DFT results

scheelite-type LiBiF4; PBE0; high-frequency dielectric constant: 2.67; lowest zone-centre optical mode frequency: 96 cm-1; highest zone-centre phonon wavenumber with the longitudinal-optical (LO) correction: 537 cm-1
CuPt-ordered InGaP2 (R3m); HSE06+D3; high-frequency dielectric constant: 8.93; lowest zone-centre optical mode frequency: 66 cm-1; highest zone-centre phonon wavenumber with the longitudinal-optical (LO) correction: 402 cm-1
gallium aluminum telluride GaAlTe2 (P-6m2); r2SCAN meta-GGA; high-frequency dielectric constant: 7.79
In2Mo3O12 (Pbcn); r2SCANh; high-frequency dielectric constant: 2.87; lowest zone-centre optical mode frequency: 9 cm-1; highest zone-centre phonon wavenumber with the longitudinal-optical (LO) correction: 1029 cm-1
β-lithium gallium oxide; r2SCAN meta-GGA; high-frequency dielectric constant: 3.11; lowest zone-centre optical mode frequency: 127 cm-1; highest zone-centre phonon wavenumber with the longitudinal-optical (LO) correction: 777 cm-1 [experimental value: electronic permittivity = 3.05 (along a)]
InAlTe3 (Cc); HSEsol; high-frequency dielectric constant: 7.97; lowest zone-centre optical mode frequency: 38 cm-1; highest zone-centre phonon wavenumber with the longitudinal-optical (LO) correction: 370 cm-1
pyrochlore Y2Pt2O7; HSE06 hybrid DFT; high-frequency dielectric constant: 5.61; lowest zone-centre optical mode frequency: 103 cm-1; highest zone-centre phonon wavenumber with the longitudinal-optical (LO) correction: 729 cm-1
Ti3GeO8 (C222); HSE06 hybrid DFT; high-frequency dielectric constant: 4.82; lowest zone-centre optical mode frequency: 137 cm-1; highest zone-centre phonon wavenumber with the longitudinal-optical (LO) correction: 873 cm-1
spinel magnesium indium oxide; r2SCAN meta-GGA; high-frequency dielectric constant: 3.67; minimum optical vibrational frequency: 86 cm-1; highest zone-centre phonon wavenumber with the longitudinal-optical (LO) correction: 617 cm-1; inverse effective dielectric constant (1/ε_∞ − 1/ε_0): 0.160
barium gallate (P6_3); HSE06 hybrid DFT; high-frequency dielectric constant: 3.08; lowest zone-centre optical mode frequency: 51 cm-1; highest zone-centre phonon wavenumber with the longitudinal-optical (LO) correction: 810 cm-1; average frequency ω_avg of the polar lattice vibrations: 105 cm-1
MgSnAsP (Cc); r2SCANh; high-frequency dielectric constant: 8.34; lowest zone-centre optical mode frequency: 78 cm-1; highest zone-centre phonon wavenumber with the longitudinal-optical (LO) correction: 377 cm-1
zinc indium gallium selenide ZnInGaSe4 (I-4); r2SCANh; high-frequency dielectric constant: 6.28; lowest zone-centre optical mode frequency: 74 cm-1; highest zone-centre phonon wavenumber with the longitudinal-optical (LO) correction: 269 cm-1
copper hafnium telluride Cu4HfTe4 (I-42m); r2SCAN meta-GGA; high-frequency dielectric constant: 9.62; lowest zone-centre optical mode frequency: 63 cm-1; highest zone-centre phonon wavenumber with the longitudinal-optical (LO) correction: 217 cm-1; average frequency ω_avg of the polar lattice vibrations: 154 cm-1; lowest principal value of static ε_r: 10.3
thallium gallium oxide TlGaO2 (Ima2); r2SCANh; high-frequency dielectric constant: 4.92; lowest zone-centre optical mode frequency: 58 cm-1; highest zone-centre phonon wavenumber with the longitudinal-optical (LO) correction: 788 cm-1
beta-vanadium oxysulfate; HSE06, on the structure from r2SCAN+rVV10; high-frequency dielectric constant: 3.30
magnesium zinc arsenide Mg2ZnAs2 (P3m1); r2SCAN meta-GGA; high-frequency dielectric constant: 10.83; lowest zone-centre optical mode frequency: 93 cm-1; highest zone-centre phonon wavenumber with the longitudinal-optical (LO) correction: 317 cm-1; average frequency ω_avg of the polar lattice vibrations: 140 cm-1
Li4CuNi3(PO4)4 (Pm); HSE06, on the structure from r2SCAN+U; high-frequency dielectric constant: 3.01
magnesium vanadium oxide MgVO3 (P-1); HSE06, on the structure from r2SCAN+U; high-frequency dielectric constant: 4.42
potassium tantalum chloride K2Ta3Cl9 (C2/m); r2SCAN meta-GGA; high-frequency dielectric constant: 3.53; lowest zone-centre optical mode frequency: 17 cm-1; highest zone-centre phonon wavenumber with the longitudinal-optical (LO) correction: 332 cm-1
yttrium gallium oxide Y3GaO6 (Cmc2_1); r2SCAN0; high-frequency dielectric constant: 3.50; lowest zone-centre optical mode frequency: 97 cm-1; highest zone-centre phonon wavenumber with the longitudinal-optical (LO) correction: 721 cm-1
tetragonal barium titanium oxide; HSE06 hybrid DFT; high-frequency dielectric constant: 4.91; lowest zone-centre optical mode frequency: -122 cm-1; highest zone-centre phonon wavenumber with the longitudinal-optical (LO) correction: 773 cm-1 [experimental value: electronic permittivity = 5.8 (square of refractive index)]
silver cadmium aluminum sulfide AgCd2AlS4 (I-42m); r2SCANh; high-frequency dielectric constant: 5.06; lowest zone-centre optical mode frequency: 44 cm-1; highest zone-centre phonon wavenumber with the longitudinal-optical (LO) correction: 464 cm-1
zinc silicate phase II; r2SCAN meta-GGA; high-frequency dielectric constant: 3.22; lowest zone-centre optical mode frequency: 104 cm-1; highest zone-centre phonon wavenumber with the longitudinal-optical (LO) correction: 991 cm-1; lowest polar phonon frequency: 104 cm-1; zero-frequency birefringence: 0.02
GeSiS4 (I-4); r2SCANh; high-frequency dielectric constant: 4.90; lowest zone-centre optical mode frequency: 114 cm-1; highest zone-centre phonon wavenumber with the longitudinal-optical (LO) correction: 572 cm-1